Hf2N4TiZr3 in Cm; PW91; calculated band gap 0.0 eV
ScGaN2 in P3m1, (11-20) surface, 8.4 Å film; HSE06; ionisation energy 5.0 eV
CaMg3Se4 in Pm-3m; SevenNet-0 (machine-learned potential); formation energy per atom -1.4 eV/atom
CsCl-type ruthenium monosilicide(1 1 0) in Pm-3m, film thickness 8.3 Å; PW91 (remark: doubtful: it includes the strain energy of another functional's geometry); E_surf 1.7 J m⁻²
sulphur (S) in P3_121, Br at a substitutional site (Br_S), 1-in-27 replacement; AM05; total spin moment ms of the cell 1 μ_B; maximum spin magnetic moment on a single atom 0.217 μ_B
barium diselenide (BaSe2) in C2/c, (0 1 0) surface, film thickness 9.6 Å; r2SCAN+D3(BJ); ionisation energy 4.4 eV
Al2AsBi(11-20) in R3m, film thickness 6.3 Å; MACE-MPA-0 (machine-learned potential); E_surf 0.4 J m⁻²
InLi4Na2Sb(10-10) in R-3m, film thickness 5.6 Å; GGA-PBE; density of states within about 0.2 eV of the Fermi energy 0.353 states/eV per atom
1T-rhodium ditelluride(10-10) in P-3m1, film thickness 16.9 Å; GGA-PBEsol (remark: doubtful); density of states within about 0.2 eV of the Fermi energy 0.436 states/eV per atom
ZrO2 in P42/nmc, (100) surface, 9.0 Å film; GLLB-SC; calculated band gap 5.7 eV [experiment: bulk ZrO2 (tetragonal, P42/nmc): band gap = 5.8 eV]
high-temperature clinoenstatite (magnesium metasilicate), (0 0 1) surface, film thickness 5.0 Å; PET-OMat-S (machine-learned potential); E_surf 1.0 J m⁻²
fcc Ca in Fm-3m; GGA-PBE; volume per atom 42 Å³/atom [experiment: volume = 43.63 Å³/atom (299 K, diffraction)]
CoCu2, (001)-oriented slab, approximately 11 Å thick, with Ru on the outermost Cu sites; GGA-PBEsol; work function 5.3 eV
ZrTiO4 in I-4m2, (100) surface, 5.8 Å film; HSE06; ionisation energy 7.7 eV
Y2Al3InN6 in C2/m; r²SCAN; volume per atom 11 Å³/atom
α-stannous oxide in P4/nmm, 2D sheet, 3-layer-thick film; r2SCAN+rVV10; ionisation energy 4.4 eV [experiment: SnO (P4/nmm): ionisation energy = 4.65 eV (film, p-type, measured in air, photoelectron spectroscopy in air)]